We ran rev-vdW-DF2 on MoVS4 (P-6m2, #187) (-1% strain applied along the [1-100] axis) and found that its V/N is 17 Å³ per atom.
We ran PBE on NdCoAl4 (Pmma, #51) and found that its V/N is 18 Å³ per atom.
We ran LDA on Zr2NbRu3Si3 (Amm2, #38) and found that its V/N is 15 Å³ per atom.
Measurements on AlAs (F-43m) find a volume of 22.67 Å³/atom (diffraction). We ran LDA on wurtzite AlAs and found that its V/N is 22 Å³ per atom.